First-principles data

| Compound | Space group | System | Method | Remark | Volume [Å³/atom] | expt. |
|---|---|---|---|---|---|---|
| Ga6 Se7 | #11 | - | LDA | - | 20.7 | - |
| Ga1 In1 O6 Y2 | #187 | - | r²SCAN | - | 13.3 | - |
| Bi1 Fe2 O6 Ru1 | #146 | at 2.5 GPa | PET-OMat-S (machine-learned potential) | not the ground state | 11.8 | - |
| As1 Ba1 Bi1 Mn1 | #139 | - | GGA-PBEsol | - | 27.2 | - |
| SnSe | P42/mmc | - | LDA | - | 28.4 | SnSe (Fm-3m): volume 27.27 Å³/atom (diffraction) |
| Mg2 Se1 Te1 | #160 | - | GGA-PBEsol | - | 29.6 | - |
| gamma′-Fe₃PdN | - | - | GGA-PBEsol | - | 11.0 | - |
| NbMoS2Se2 | Pm | - | PBE+D3(BJ) | - | 19.1 | - |